lanthanum titanium gallium sulfide (La$_{2}$TiGaS$_{6}$) in Fm$\bar{3}$m | SevenNet-l3i5 (machine-learned potential) | atomic volume 21.2 Å³/atom
ordered Sn$_{0.75}$Si$_{0.25}$ in P$\bar{4}$m2, -4.5% biaxial strain in the (100) plane | DFT (LDA) | atomic volume 28.2 Å³/atom
ordered W$_{0.75}$Mo$_{0.25}$O$_{3}$ in Amm2, -3% uniaxial strain along [100] | DFT-PBEsol | atomic volume 13.8 Å³/atom
ordered Sn$_{0.1}$Ge$_{0.2}$Si$_{0.7}$ in R3m, +0.75% biaxial strain in the (0001) plane | PET-MAD-S 1.6 (machine-learned potential) | atomic volume 22.2 Å³/atom
ordered In$_{0.75}$Ga$_{0.25}$Se$_{0.75}$S$_{0.25}$ in P3m1 | PET-OMat-S+D3(BJ) (machine-learned potential) | atomic volume 27.4 Å³/atom
scandium bismuth iron oxide (ScBiFe$_{2}$O$_{6}$) in R3 | MACE-MPA-0 (machine-learned potential) | atomic volume 12.3 Å³/atom
WMoP2F2 in P-6m2 | PBE+D3(BJ) | atomic volume 14.6 Å³/atom
TaVO5 in I4mm | DFT-PBEsol | atomic volume 17.0 Å³/atom; vs observed: TaVO5 (Pnma): volume = 16.19 Å³/atom (diffraction)
AlC$_{3}$Ta$_{4}$ MAX phase, -2.4% biaxial strain in the (0001) plane | DFT-r2SCAN | atomic volume 12.4 Å³/atom; vs observed: unstrained AlC3Ta4 (P63/mmc): volume = 12.64 Å³/atom (293 K, diffraction)
Ba$_{6}$AgIn intermetallic in P$\bar{6}$m2, at 0.5 GPa | DFT-PBEsol | atomic volume 40.3 Å³/atom
manganese platinum nickel germanide (MnPtNiGe) in F$\bar{4}$3m | DFT-PBEsol | atomic volume 13.3 Å³/atom
SbSe$_{10}$Ta$_{3}$ in Pmm2 | DFT-PBEsol | atomic volume 29.7 Å³/atom
GeN$_{4}$Si$_{2}$ in R3m | DFT (LDA) | atomic volume 8.7 Å³/atom
Zn$_{6}$GaBi intermetallic in R$\bar{3}$m | DFT-PBE | atomic volume 18.6 Å³/atom
In2CoNiBi2 in R3m, +2.25% uniaxial strain along [0001] | PET-OMat-S (machine-learned potential) | atomic volume 22.2 Å³/atom
BrCsF in I4/mmm, -0.75% biaxial strain in the (001) plane | DFT-PBE | atomic volume 30.1 Å³/atom
ordered Mg$_{0.25}$Cd$_{0.5}$Zn$_{0.25}$O in R3m | DFT (LDA) | atomic volume 13.6 Å³/atom
MgNb$_{3}$ intermetallic in Pm$\bar{3}$n, +2% biaxial strain in the (001) plane | DFT (LDA) | atomic volume 17.8 Å³/atom
TaSi4C5 in P3m1 | PET-MAD-S 1.6 (machine-learned potential) | atomic volume 11.1 Å³/atom
YCu$_{2}$Lu intermetallic in Fm$\bar{3}$m | PBE+U | atomic volume 20.4 Å³/atom
ordered Mg$_{0.5}$Zn$_{0.5}$O in P3m1, -2% biaxial strain in the (0001) plane | rigid-ion Morse (force field) | atomic volume 11.7 Å³/atom
GeTe in Ibam | DFT (LDA) | atomic volume 34.0 Å³/atom; vs observed: GeTe (Fm-3m): volume = 27.27 Å³/atom (diffraction)
CdP$_{2}$Si in I$\bar{4}$2d | DFT-r2SCAN | atomic volume 21.2 Å³/atom
cubic CaO$_{6}$Sr$_{2}$W, at 4 GPa | vdW-DF-cx | atomic volume 13.6 Å³/atom; vs observed: CaO6Sr2W (P21/c) at ambient pressure: volume = 13.84 Å³/atom (293 K, diffraction)